AuCd(11-20) surface [P-6m2], d_slab = 10.6 Å by DFT (PBEsol) => mean nearest-neighbor separation 2.817 Å, film thickness measured between the outermost atomic centers 9.278 Å, shortest nearest-neighbor distance 2.759 Å
FeB-type hafnium monosilicide by DFT (PBE) => volume 17 Å3/atom; vs experimental value: volume 16.97 Å³/atom (diffraction)
titanium disulfide (TiS2) [P-3m1], ultrathin sheet, 1 layer thick by DFT-LDA => cleaving energy 0.4 J m⁻²
Mn2CoAu(1 1 0) surface [P4/mmm], d_slab = 4.2 Å by DFT (PBEsol) (remark: not the ground state) => magnetization M 2.3 μ_B/atom
MnZn(1 1 0) surface [Pm-3m], d_slab = 12.7 Å by DFT-LDA (remark: not the ground state) => WF 4.5 eV
orthorhombic germanium monosulfide [Pnma], ultrathin sheet, 2L by PBE0@PBE => calculated direct band gap 2.792 eV; vs experimental value: bulk GeS (Pnma): smallest direct gap 1.59 eV (single crystal, 295 K, photoreflectance)
Ge8SnSi [Cm] by DFT (PBEsol) => volume 24 Å3/atom
L12 Ag3Au [Pm-3m] by DFT-LDA => bulk elastic modulus 152 GPa
ordered Sn0.375Ge0.625 [R3], silicon incorporated on the germanium sublattice (next to 4 Ge), substitution level 1/20 by DFT (PBE) => cell length a 10.35 Å, c lattice constant 6.532 Å, avg. dopant–NN distance (4 neighbors) 2.489 Å, atomic volume change ΔΩ/Ω0 -0.562 %
palladium(II) selenide (PdSe) [P-3m1], neutral selenium antisite on the palladium site, 36-site supercell, μ_Se at the Se-rich limit by r2SCAN meta-GGA => energy of formation 1.4 eV
ReMn5Pt2 [P4/mmm], neutral platinum vacancy defect (next to 12 Mn), 32-atom simulation cell by DFT (PBE) => mean outward NN displacement Δr around the defect -0.020 Å, maximum host-atom displacement Δr_max 0.059 Å
WMoP3As [Cm], neutral As-on-Mo antisite, 36-atom cell, from the pure elements by DFT-LDA (remark: doubtful: it includes the strain energy of another functional's geometry) => energy of formation 3.7 eV
indium (In), thin (001)-oriented layer, about 11 Å thick, with aluminum in place of the outermost indium by DFT-LDA (remark: doubtful: the k-mesh, or the interpolation on it, may be too coarse) => electronic density of states near the Fermi level (within about 0.2 eV) 0.459 states/eV per atom
B20 nickel monosilicide(0 0 1) surface, d_slab = 4.5 Å by r2SCAN meta-GGA => WF 4.8 eV; vs experimental value: NiSi (Pnma): work function 4.82 eV
Ni2In3 [P-3m1], (0001) surface, 10.6 Å film by DFT (PBE) => WF 3.9 eV
bismuth antimonate (BiSbO4) [Cmmm], neutral oxygen vacancy defect (2-fold site), relative to the pure elements, supercell of 24 atoms by DFT (PBEsol) => energy of formation 2.6 eV
HfSeTe, P substituting for Se in a sheet, under +2.4% of biaxial strain in its plane, 8.33% P by DFT (PBE) (remark: doubtful) => WF 5.5 eV
TiAl2 [Cmmm], (100) surface, 9.8 Å film by DFT-LDA => calculated energy band gap 0.0 eV
HgZnS2 [P3m1], (11-20) surface, 3.9 Å film by HSE06@PBE => conduction band minimum below the vacuum level 3.6 eV
BiSbSe2Te [R3m] by DFT-LDA => second-order elastic constant C33 60.66 GPa, second-order elastic constant C44 39.57 GPa, Poisson's ratio νH in the Hill approximation 0.247
LiIn [Pm-3m], (110) surface, 4.7 Å film by PET-MAD-S 1.6 (machine-learned potential) => γ_surf 0.5 J m⁻²
HfPtS2Se2 [Pm], sheet, 2 layers by DFT-LDA (remark: doubtful: the gap is so narrow that the bands may be inverted) => effective mass of electrons 0.45 m_e
ordered SnS1.5Se0.5 [Pmc2_1], bismuth incorporated on the selenium sublattice, substitution level 1/4 by r2SCAN meta-GGA (remark: doubtful: the run may have ended in a false, metastable or unconverged electronic or spin state) => total spin moment per cell 0.344 μ_B, maximum local spin moment 0.126 μ_B
GeC [Imm2], neutral C vacancy (site 1 of 3), 30-atom cell by DFT (PBE) => electronic density of states near the Fermi level (within about 0.4 eV) 0.256 states/eV per atom